First-principles data

DFT (LDA) predicts that a (1 1 1)-oriented surface of CoSr2H6 in Fm-3m (17.2 Å film) has a calculated band gap of 0.00 eV. RPBE predicts that Fe2CrTiS4 in P2/m (remark: doubtful) has a calculated band gap of 0.00 eV. DFT (PBE) gives the (100) surface of TiNb in Cmmm (4.9 Å film) a calculated band gap of 0.00 eV. DFT (r2SCAN) predicts that SnZrSrBaO6 in I-4 has a calculated band gap of 4.75 eV. Experiment gives bulk SiO2 (quartz, P3121) a band gap of 9.0 eV (approximate). DFT (PBEsol) gives a (0001)-oriented surface of α-quartz SiO2 in P3121 (7.4 Å film) a calculated band gap of 3.80 eV. In experiments on Al0.5In0.5P (alloy, F-43m), the smallest direct gap is 2.69 eV (film, 5 K). HSE06@PBE gives a (11-20)-oriented surface of CuPt-ordered AlInP2 in R3m (4.0 Å film) a calculated band gap of 2.80 eV. hybrid DFT (HSE06) predicts that TiSiO4 in P21 has a calculated band gap of 5.82 eV. In experiments on bulk InAu (phase not stated), the band gap is 0 eV (a metal, no gap). DFT (PBE) gives a (1 1 0)-oriented surface of InAu in P4/mmm (8.0 Å film) a calculated band gap of 0.00 eV. Experimentally, bulk LiAsSe2 (Cc) has a band gap of 1.11 eV (powder). DFT (PBE) predicts that the (010) surface of LiAsSe2 in Cc (5.4 Å film) has a calculated band gap of 0.99 eV. DFT (PBEsol) predicts that a sheet of InI in Cmcm (1 layer) has a calculated band gap of 2.18 eV. Measurements on WO3 (hexagonal, P6/mmm) find an optical gap of 3.17 eV (nanostructure, hydrothermal nanosheet film grown with 20% ethanol, UV-Vis Tauc plot). PBE0@PBE predicts that hexagonal WO3 in P6/mmm has a calculated band gap of 2.83 eV. DFT (LDA) gives MoWO6 in P21 a calculated band gap of 1.19 eV.